Simulation summary

* CsNa₂F₃ in Immm, orthorhombic, (010) slab, film thickness 4.6 Å: r2SCAN+SOC surface energy σ 0.3 J m-2
* SnGe₅SSe₅ in Pm, monoclinic: r2SCAN meta-GGA (remark: doubtful) unit-cell edge length c 10.74 angstrom
* RaIn₂P₂ in P6₃/mmc, hexagonal, neutral In vacancy (VIn), supercell of 30 atoms: GGA-PBEsol total spin moment per cell 1 Bohr magnetons, highest spin moment of any atom 0.099 Bohr magnetons
* Au₂SnBi in Pmmn, orthorhombic, (100) slab, film thickness 6.6 Å: vdW-DF3-opt1 N(E) within ~0.2 eV of EF 0.507 states/eV per atom
* Ti9In2GaN3 in P-3m1: GGA-PBEsol ΔHf -1.0 eV per atom
* LiMoOsAl in F-43m, cubic, (110) slab, film thickness 10.6 Å: HSE06 hybrid DFT (remark: doubtful: it includes the strain energy of another functional's geometry) surface energy σ 2.6 J m-2
* LiNbO3-type zinc tin trioxide in R3c, rhombohedral: SevenNet-0 (machine-learned potential) elastic stiffness constant C44 60.67 GPa, VRH Poisson's ratio 0.330, polycrystalline P-wave velocity 6.246 km/s, isotropic aggregate VS 3.148 km/s, Debye temperature derived from elastic moduli 462.2 K
* Ta₃TiVC₅ in I4mm, tetragonal: OFR2 N(E) within ~0.2 eV of EF 0.404 states/eV per atom
* Ta₇NbC₄ in P3m1, trigonal, N substitutional on C (NC) (site 4 of 4), site fraction 1/16: r2SCAN meta-GGA calculated HOMO-LUMO energy gap ΔEHL 0.000 eV
* La2AgSi2 in C2/m, (010) surface, 8.9 Å film: r2SCAN meta-GGA (remark: doubtful: it includes the strain energy of another functional's geometry) surface energy σ 1.3 J m-2
* MgScCo4B4 in P4/mmm, neutral Co-on-B antisite (site 2 of 2), 40-atom cell, from the pure elements: PET-OMat-S (machine-learned potential) ΔEf 2.1 eV
* Zn₃Ta₂O₈ in C2/c, monoclinic: v2-sregTM calculated largest energy gap near the Fermi level 3.714 eV, calculated HOMO-LUMO energy gap ΔEHL 3.714 eV [measured: band gap = 4.5 eV (powder, UV-Vis diffuse reflectance)]